Computed values

Within DFT-PBE, substitutional boron on the carbon site (B_C) in 3C-carborundum (F-43m, no. 216) (1-in-27 replacement) (remark: doubtful: the moment doesn't fit the electron count, so bands are partly filled on this k-mesh) is found to have a total magnetization of the cell of 0.715 Bohr magnetons and a largest atomic spin magnetic moment of 0.045 Bohr magnetons.
Within MACE-MPA-0 (machine-learned potential), a neutral vacancy on the scandium sublattice (V_Sc) in ScAlN2 (R-3m, no. 166) (28-atom simulation cell, with respect to the elemental phases) is found to have a formation energy of 6.66 eV.
Within DFT-PBE, substitutional silicon on the aluminum site (Si_Al) in ScAlO3 (scandium orthoaluminate) (R3c, no. 161) (1-in-8 replacement) is found to have a lattice constant a of 5.110 Å, a c-axis lattice parameter of 13.24 Å, an average distance from the dopant site to its 6 nearest neighbors of 1.833 Å and a volume change per atom of -0.713 %.
Substitutional sulfur on the nitrogen site (S_N) (next to 3 Si) in Ge3Si3N8 (R3, no. 146) (1-in-16 replacement) was studied in DFT-PBE, where its calculated largest gap near EF equals 1.811 eV and its calculated HOMO-LUMO gap equals 0.000 eV.
Experimentally, MgH2O2 (P-3m1) has a volume of 8.20 Å³/atom (diffraction). brucite MgH2O2 (P-3m1, no. 164) was studied in MACE-MPA-0+D3(BJ) (machine-learned potential), where its atomic volume equals 8.0 Å³/atom.
Within revPBE, Ta5As4 (I4/m, no. 87) is found to have a density of electronic states g(E) within roughly 0.4 eV on either side of the Fermi level of 0.354 states/eV per atom.
Within MACE-MPA-0 (machine-learned potential), TaRu2Al (P4/mmm, no. 123) is found to have a formation energy of -0.67 eV/atom.
A (001) slab of Na4SnS4 (sodium orthothiostannate) (P-421c, no. 114) (3.5 Å thick layer) was studied in PET-OMAD-S (machine-learned potential), where its surface energy per unit area equals 0.34 J m-2.
Neutral phosphorus on the antimony site (P_Sb) in B2PSb (P3m1, no. 156) (36-atom simulation cell, with respect to the elemental phases) was studied in MACE-MPA-0+D3(BJ) (machine-learned potential), where its formation energy equals -1.81 eV.
A (0001) slab of Li2AgP (P63/mmc, no. 194) (19.0 Å thick layer) was studied in revPBE, where its workfunction equals 1.78 eV.
A (10-10) slab of L11 PtAg (5.7 Å thick layer) was studied in DFT-PBEsol, where its density of electronic states g(E) within roughly 0.2 eV on either side of the Fermi level equals 0.701 states/eV per atom.
A (10-10) slab of InN (indium mononitride) (9.1 Å thick layer) was studied in hybrid DFT (HSE06), where its E_vac − E_VBM equals 5.57 eV.